{"compound": "monoclinic HfZrN2", "space_group": "#12", "system": "uniaxial strain ε = -3.6% along [010]", "method": "GGA-PBE", "near-Fermi-level density of states (DOS, window half-width ≈ 0.2 eV) [states/eV per atom]": 0.304, "energy relative to the unstrained structure [meV per atom]": 17.86, "uniaxial normal stress (compression negative) [GPa]": -13.70}
{"compound": "orthorhombic Ag3Zn3CdSn", "space_group": "#25", "system": "-0.8% isotropic strain within the (100) plane", "method": "r²SCAN", "remark": "doubtful: the k-mesh, or the interpolation on it, may be too coarse", "near-Fermi-level density of states (DOS, window half-width ≈ 0.2 eV) [states/eV per atom]": 0.299}
{"compound": "tetragonal Cs2PdF4", "space_group": "#139", "method": "GGA-PBE", "near-Fermi-level density of states (DOS, window half-width ≈ 0.2 eV) [states/eV per atom]": 0.244}
{"compound": "PtNiAl2", "space_group": "Pmn21", "system": "+1.5% biaxial strain in the (100) plane, other dimensions held", "method": "GGA-PBE", "near-Fermi-level density of states (DOS, window half-width ≈ 0.2 eV) [states/eV per atom]": 0.372, "energy relative to the unstrained structure [meV per atom]": 5.429, "mean in-plane normal stress in the tension-positive convention [GPa]": 4.064}
{"compound": "monoclinic WRe7", "space_group": "#10", "system": "lattice fixed to that of WMo7", "method": "PW91", "remark": "doubtful: a control may not isolate what it is meant to, or may not be quite as described", "near-Fermi-level density of states (DOS, window half-width ≈ 0.2 eV) [states/eV per atom]": 0.994}
{"compound": "tetragonal LaSc", "space_group": "#123", "system": "ε_biax = +2% in the (001) plane, all other strains zero", "method": "DFT-LDA", "near-Fermi-level density of states (DOS, window half-width ≈ 0.2 eV) [states/eV per atom]": 1.090, "Fermi-surface average of vF [10⁵ m/s]": 3.968}
{"compound": "orthorhombic FePdB2", "space_group": "#38", "system": "lattice fixed to that of FeNiB2", "method": "GGA-PBE", "near-Fermi-level density of states (DOS, window half-width ≈ 0.2 eV) [states/eV per atom]": 0.380, "Fermi-surface average of vF [10⁵ m/s]": 3.687, "near-EF spin polarization [%]": -1.06, "largest local spin magnetic moment μ_spin [Bohr magnetons]": 1.057}
{"compound": "3R-NbSe2", "space_group": "#160", "system": "-4.5% isotropic strain within the (0001) plane", "method": "PBE+D3(BJ)", "near-Fermi-level density of states (DOS, window half-width ≈ 0.2 eV) [states/eV per atom]": 0.845, "Fermi-surface average of vF [10⁵ m/s]": 2.545, "energy relative to the unstrained structure [meV per atom]": 56.48, "mean in-plane normal stress in the tension-positive convention [GPa]": -10.15}
{"compound": "orthorhombic HfV2O6", "space_group": "#21", "method": "rev-vdW-DF2", "near-Fermi-level density of states (DOS, window half-width ≈ 0.2 eV) [states/eV per atom]": 0.257, "near-EF spin polarization [%]": 89.72, "largest local spin magnetic moment μ_spin [Bohr magnetons]": 0.933}
{"compound": "Ni4GeSi3", "space_group": "R3", "method": "GGA-PBE", "near-Fermi-level density of states (DOS, window half-width ≈ 0.2 eV) [states/eV per atom]": 0.364}
{"compound": "tetragonal Zr2W3N5", "space_group": "#139", "method": "AM05", "near-Fermi-level density of states (DOS, window half-width ≈ 0.2 eV) [states/eV per atom]": 0.544}
{"compound": "hexagonal TaPbS2", "space_group": "#194", "method": "GGA-PBEsol", "remark": "doubtful", "near-Fermi-level density of states (DOS, window half-width ≈ 0.2 eV) [states/eV per atom]": 0.342}
{"compound": "tetragonal K2TaNbS6", "space_group": "#123", "method": "DFT-LDA", "remark": "doubtful", "near-Fermi-level density of states (DOS, window half-width ≈ 0.2 eV) [states/eV per atom]": 0.334}
{"compound": "tetragonal RuPt", "space_group": "#123", "system": "+1.6% isotropic strain within the (001) plane", "method": "WC", "near-Fermi-level density of states (DOS, window half-width ≈ 0.2 eV) [states/eV per atom]": 1.413, "Fermi-surface average of vF [10⁵ m/s]": 4.594, "mean in-plane normal stress in the tension-positive convention [GPa]": 6.300}
{"compound": "NiCuAl4", "space_group": "P4/mmm", "method": "revPBE", "near-Fermi-level density of states (DOS, window half-width ≈ 0.2 eV) [states/eV per atom]": 0.361}
{"compound": "tetragonal BaSrZrNbO6", "space_group": "#99", "system": "ε_biax = +2.4% in the (100) plane, all other strains zero", "method": "DFT-LDA", "near-Fermi-level density of states (DOS, window half-width ≈ 0.2 eV) [states/eV per atom]": 0.241}
{"compound": "hexagonal PtSb", "space_group": "#194", "system": "external pressure of 7.5 GPa", "method": "GGA-PBEsol", "near-Fermi-level density of states (DOS, window half-width ≈ 0.2 eV) [states/eV per atom]": 0.402, "Fermi-surface average of vF [10⁵ m/s]": 7.825}
{"compound": "hexagonal ZrReS4", "space_group": "#187", "method": "PBE+D3(BJ)", "near-Fermi-level density of states (DOS, window half-width ≈ 0.2 eV) [states/eV per atom]": 0.551, "near-EF spin polarization [%]": 24.56, "largest local spin magnetic moment μ_spin [Bohr magnetons]": 0.080}
{"compound": "cubic PbTe", "space_group": "#221", "system": "lattice fixed to that of InTe", "method": "GGA-PBE", "near-Fermi-level density of states (DOS, window half-width ≈ 0.2 eV) [states/eV per atom]": 0.612, "Fermi-surface average of vF [10⁵ m/s]": 6.818}
{"compound": "bcc Fe", "system": "-1% isotropic strain within the (001) plane", "observed": "unstrained Fe (Im-3m): ordered moment 2.2 μB (for Fe, neutron scattering)", "method": "r²SCAN", "near-Fermi-level density of states (DOS, window half-width ≈ 0.2 eV) [states/eV per atom]": 0.716, "Fermi-surface average of vF [10⁵ m/s]": 4.434, "near-EF spin polarization [%]": -66.84, "largest local spin magnetic moment μ_spin [Bohr magnetons]": 2.664}
{"compound": "rhombohedral Co3PtSi4", "space_group": "#146", "method": "optB88-vdW", "near-Fermi-level density of states (DOS, window half-width ≈ 0.2 eV) [states/eV per atom]": 0.423}
{"compound": "VPt3", "space_group": "Pm-3m", "observed": "VPt3 (phase not stated): ordered moment 1 μB (for V, 1.7 K, atomically ordered)", "method": "r²SCAN", "near-Fermi-level density of states (DOS, window half-width ≈ 0.2 eV) [states/eV per atom]": 0.899, "Fermi-surface average of vF [10⁵ m/s]": 3.167, "near-EF spin polarization [%]": 60.70, "largest local spin magnetic moment μ_spin [Bohr magnetons]": 1.613}
{"compound": "bcc W", "method": "DFT-LDA", "near-Fermi-level density of states (DOS, window half-width ≈ 0.2 eV) [states/eV per atom]": 0.475, "Fermi-surface average of vF [10⁵ m/s]": 8.299}
{"compound": "monoclinic Ba2ZrRuO6", "space_group": "#12", "method": "revTPSS", "remark": "doubtful", "near-Fermi-level density of states (DOS, window half-width ≈ 0.2 eV) [states/eV per atom]": 0.113, "near-EF spin polarization [%]": -67.97}
{"compound": "cubic Cs", "space_group": "#229", "observed": "shear modulus 0.65 GPa (bcc), Young's modulus 1.75 GPa (298 K), C11 2.47 GPa (bcc, single crystal, 78 K), C12 2.06 GPa (cubic, single crystal, 78 K)", "method": "r²SCAN", "near-Fermi-level density of states (DOS, window half-width ≈ 0.2 eV) [states/eV per atom]": 1.168, "Fermi-surface average of vF [10⁵ m/s]": 6.184, "Hill shear modulus [GPa]": 0.66, "Hill Young's modulus EH [GPa]": 1.77, "single-crystal elastic constant C11 [GPa]": 2.17, "single-crystal elastic constant C12 [GPa]": 1.65}
{"compound": "cubic Li2InPb", "space_group": "#225", "method": "PBE+SOC", "near-Fermi-level density of states (DOS, window half-width ≈ 0.2 eV) [states/eV per atom]": 0.353}
{"compound": "tetragonal TaTiRu2", "space_group": "#123", "system": "-3% isotropic strain within the (100) plane", "method": "LAK", "near-Fermi-level density of states (DOS, window half-width ≈ 0.2 eV) [states/eV per atom]": 0.684}
{"compound": "hexagonal BiTaSe4", "space_group": "#187", "system": "-1.5% isotropic strain within the (0001) plane", "method": "PBE+D3(BJ)", "near-Fermi-level density of states (DOS, window half-width ≈ 0.2 eV) [states/eV per atom]": 0.739, "energy relative to the unstrained structure [meV per atom]": 4.623, "mean in-plane normal stress in the tension-positive convention [GPa]": -1.925}
{"compound": "trigonal HfTiNb2C2N2", "space_group": "#156", "system": "uniaxial strain ε = +1% along [11-20]", "method": "r²SCAN", "near-Fermi-level density of states (DOS, window half-width ≈ 0.2 eV) [states/eV per atom]": 0.199, "energy relative to the unstrained structure [meV per atom]": 1.531, "uniaxial normal stress (compression negative) [GPa]": 4.728}
{"compound": "orthorhombic ZrSi2O", "space_group": "#65", "method": "GGA-PBEsol", "near-Fermi-level density of states (DOS, window half-width ≈ 0.2 eV) [states/eV per atom]": 0.330}
{"compound": "TiNiSi2", "space_group": "P4/mmm", "system": "-1.5% biaxial strain in the (110) plane", "method": "GGA-PBEsol", "near-Fermi-level density of states (DOS, window half-width ≈ 0.2 eV) [states/eV per atom]": 0.460, "Fermi-surface average of vF [10⁵ m/s]": 4.152, "energy relative to the unstrained structure [meV per atom]": 5.977, "mean in-plane normal stress in the tension-positive convention [GPa]": -5.052}
{"compound": "β1-Cu3Al", "method": "DFT-LDA", "near-Fermi-level density of states (DOS, window half-width ≈ 0.2 eV) [states/eV per atom]": 0.260, "Fermi-surface average of vF [10⁵ m/s]": 12.15}